(H3O)Nd(SO4)2 (P21/c): theory against experiment

### Volume
| source | value | notes |
|---|---|---|
| r²SCAN+rVV10 | 10.6 Å³/atom | calculated |
| lab | 11.44 Å³/atom | 293 K, diffraction |